Simulation summary

orthorhombic Mg₄CdV₃F₁₆ (Imm2, orthorhombic) by r2SCAN+U (remark: the magnetic order is undecided) → site magnetic moment (max.) 2.28 Bohr magnetons, saturation magnetization 0.12 T, energetic preference for ferromagnetism over the lowest-lying alternative ordering -1 meV per magnetic atom
triclinic Ba₇CuNb₁₆O₄₈ (P1, triclinic) by r2SCANh (remark: the magnetic order is undecided) → site magnetic moment (max.) 0.67 Bohr magnetons, saturation magnetization 0.01 T
tetragonal iron monoboride (I4₁/amd, tetragonal) by r²SCAN → site magnetic moment (max.) 2.19 Bohr magnetons, saturation magnetization 1.52 T, Fermi-level spin polarization magnitude 39 %, energetic preference for ferromagnetism over the lowest-lying alternative ordering 7 meV per magnetic atom; vs lab value: FeB (FeB type, Pnma): saturation moment per atom = 0.56 μB (bulk magnetic measurements); FeB (Pnma): ordered moment = 1.1 μB (for Fe, 4 K, magnetisation)
orthorhombic WMn₂B₄ (Immm, orthorhombic) by GGA-PBEsol → site magnetic moment (max.) 1.58 Bohr magnetons, saturation magnetization 0.67 T, Fermi-level spin polarization magnitude 38 %, energetic preference for ferromagnetism over the lowest-lying alternative ordering 27 meV per magnetic atom
triclinic Ca₇FeHf₆N₁₄ (P-1, triclinic) by r²SCAN → site magnetic moment (max.) 3.31 Bohr magnetons, saturation magnetization 0.00 T, energetic preference for ferromagnetism over the lowest-lying alternative ordering -2 meV per magnetic atom
Cr7Nb5O24 (Cmm2) by r²SCAN (remark: the magnetic order is undecided) → site magnetic moment (max.) 2.35 Bohr magnetons, saturation magnetization 0.58 T, Fermi-level spin polarization magnitude 100 %, energetic preference for ferromagnetism over the lowest-lying alternative ordering 2 meV per magnetic atom
orthorhombic BaFe₂Co (Cmcm, orthorhombic) by r²SCAN (remark: the magnetic order is undecided) → site magnetic moment (max.) 2.82 Bohr magnetons, saturation magnetization 0.89 T, Fermi-level spin polarization magnitude 43 %, energetic preference for ferromagnetism over the lowest-lying alternative ordering 2 meV per magnetic atom
orthorhombic MgNiSiO₄ (Imma, orthorhombic) by r2SCAN+U → site magnetic moment (max.) 1.68 Bohr magnetons, saturation magnetization 0.00 T, energetic preference for ferromagnetism over the lowest-lying alternative ordering -47 meV per magnetic atom
cubic TiWCo₆ (Fm-3m, cubic) by r²SCAN → site magnetic moment (max.) 0.87 Bohr magnetons, saturation magnetization 0.47 T, Fermi-level spin polarization magnitude 91 %
MgTi2N (P-3m1) by r²SCAN (remark: the magnetic order is undecided) → site magnetic moment (max.) 0.18 Bohr magnetons, saturation magnetization 0.02 T, Fermi-level spin polarization magnitude 6 %, energetic preference for ferromagnetism over the lowest-lying alternative ordering 2 meV per magnetic atom
rhombohedral MnRh₂GaAl₃ (R3m, rhombohedral) by r²SCAN → site magnetic moment (max.) 3.50 Bohr magnetons, saturation magnetization 0.00 T, Fermi-level spin polarization magnitude 0.00 %, energetic preference for ferromagnetism over the lowest-lying alternative ordering -14 meV per magnetic atom
triclinic Cu₂NiTcO₄ (P-1, triclinic) by r2SCAN+U → site magnetic moment (max.) 1.66 Bohr magnetons, saturation magnetization 0.00 T, energetic preference for ferromagnetism over the lowest-lying alternative ordering -100 meV per magnetic atom
hexagonal Tm₂Fe₂Br (P6₃/mmc, hexagonal) by r²SCAN (remark: 4f moments left out; the magnetic order is undecided) → site magnetic moment (max.) 1.45 Bohr magnetons, saturation magnetization 0.00 T, Fermi-level spin polarization magnitude 0.00 %, energetic preference for ferromagnetism over the lowest-lying alternative ordering 0.0 meV per magnetic atom
Bi16HgZr15O56 (P1) by r²SCAN → site magnetic moment (max.) 0.24 Bohr magnetons, saturation magnetization 0.02 T
tetragonal Cr₃Ru₂HgGe (P4/nmm, tetragonal) by r²SCAN (remark: the magnetic order is undecided) → site magnetic moment (max.) 2.28 Bohr magnetons, saturation magnetization 0.13 T, Fermi-level spin polarization magnitude 42 %
La6Ge6V5S22 (P-1) by r2SCAN+rVV10 → site magnetic moment (max.) 1.76 Bohr magnetons, saturation magnetization 0.00 T, Fermi-level spin polarization magnitude 0.00 %
tetragonal Ni₇FeO₈ (I4/mmm, tetragonal) by r2SCAN+U → site magnetic moment (max.) 3.40 Bohr magnetons, saturation magnetization 0.16 T
orthorhombic MnCo₅Al₆ (Cmmm, orthorhombic) by r²SCAN → site magnetic moment (max.) 3.14 Bohr magnetons, saturation magnetization 0.14 T, Fermi-level spin polarization magnitude 50 %, energetic preference for ferromagnetism over the lowest-lying alternative ordering 10 meV per magnetic atom
cubic PaAuIn (F-43m, cubic) by r²SCAN → site magnetic moment (max.) 0.91 Bohr magnetons, saturation magnetization 0.00 T, energetic preference for ferromagnetism over the lowest-lying alternative ordering -6 meV per magnetic atom
tetragonal Ag₃Pt₃O₈ (P4₁2₁2, tetragonal) by r²SCAN (remark: the magnetic order is undecided) → site magnetic moment (max.) 0.34 Bohr magnetons, saturation magnetization 0.06 T
monoclinic Rb₃Cr₇O₁₂ (C2/m, monoclinic) by r²SCAN (remark: the magnetic order is undecided) → site magnetic moment (max.) 2.42 Bohr magnetons, saturation magnetization 0.40 T, energetic preference for ferromagnetism over the lowest-lying alternative ordering -63 meV per magnetic atom
MnCo2Ir6 (Cmcm) by r²SCAN → site magnetic moment (max.) 3.39 Bohr magnetons, saturation magnetization 0.06 T, Fermi-level spin polarization magnitude 13 %, energetic preference for ferromagnetism over the lowest-lying alternative ordering -35 meV per magnetic atom
CsSc6Ta6Ge3C6Cl6 (P-62m) by r²SCAN (remark: the magnetic order is undecided) → site magnetic moment (max.) 0.08 Bohr magnetons, saturation magnetization 0.03 T, Fermi-level spin polarization magnitude 17 %
triclinic GdZr₇O₁₅F (P1, triclinic) by PBE0 (remark: the magnetic order is undecided) → site magnetic moment (max.) 6.85 Bohr magnetons, saturation magnetization 0.28 T, energetic preference for ferromagnetism over the lowest-lying alternative ordering 0.0 meV per magnetic atom